Simulation summary

We ran HSEsol on Sc6MgZnO2 [Fm-3m, no. 225] (+1.6% (110) biaxial strain) and found that its atomic volume is 17.2 Å3/atom. We ran MACE-MPA-0 (machine-learned potential) on RhCo3Ni2 [Amm2, no. 38] (+2.4% (001) biaxial strain) and found that its atomic volume is 11.9 Å3/atom. When HgCd2S2Se [P3m1, no. 156] is calculated with MACE-MPA-0 (machine-learned potential), the atomic volume is 27.9 Å3/atom. We ran SOGGA11 on ordered In0.8Ga0.2N [I-4, no. 82] (-1.2% (001) biaxial strain) and found that its atomic volume is 14.6 Å3/atom. When W3Si2 [P4/mbm, no. 127] (-2% (001) biaxial strain) is calculated with HISS+SOC, the atomic volume is 13.8 Å3/atom. When Hf2TaW6 [C2/m, no. 12] is calculated with HSE12, the atomic volume is 17.0 Å3/atom. When ZrRuCoMg [F-43m, no. 216] is calculated with PBEsol, the atomic volume is 15.0 Å3/atom. We ran PET-MAD-S 1.6 (machine-learned potential) on YAu2Al2 [I4/mmm, no. 139] and found that its atomic volume is 19.6 Å3/atom. When Ca3GeO5 [P-43m] (-1% biaxial strain in the (001) plane) is calculated with vdW-DF2, the atomic volume is 15.2 Å3/atom. We ran PET-OMAD-S (machine-learned potential) on TlI-type SnS (+2% (001) biaxial strain) and found that its atomic volume is 23.6 Å3/atom. Experiment gives unstrained SnS (Pnma) a volume of 24.31 Å³/atom (diffraction). When Al8C2S7O [Cm] is calculated with r2SCAN, the atomic volume is 18.6 Å3/atom. When MnPt [Pmma] is calculated with r2SCAN, the atomic volume is 15.1 Å3/atom. Experiment gives MnPt (P4/mmm) a volume of 13.79 Å³/atom (diffraction).